Simulation summary

Task: estimate the PBEsol result for Pd4Ag3AuZn2 in Amm2.
Answer: volume 15.0 Å³/atom

Q: What does BEEF-vdW give for Zr2TiCo3Cu6 in Fmmm?
A: The volume is 13.6 Å³/atom.

Q: What does r2SCAN+rVV10 give for lizardite (Mg3H4Si2O9) in P31m?
A: The volume is 9.8 Å³/atom.
When it is measured, the volume is 9.95 Å³/atom (diffraction).

Task: estimate the SevenNet-0 (machine-learned potential) result for ZrAu in P4/nmm.
Answer: volume 20.6 Å³/atom

Task: estimate the HISS result for LiPtPd2 in Cmmm.
Answer: volume 14.3 Å³/atom

Q: What does r²SCAN give for Ba2SrSn2Sb4 in C2/m?
A: The volume is 36.2 Å³/atom.

Q: What does r²SCAN give for Ca2IrO4 in Cmmm?
A: The volume is 14.3 Å³/atom.
In the lab, Ca2IrO4 (P-62m) shows a volume of 11.70 Å³/atom (diffraction).

Q: What does r²SCAN give for Cu2CdSiTe4 in Pmn21?
A: The volume is 28.0 Å³/atom.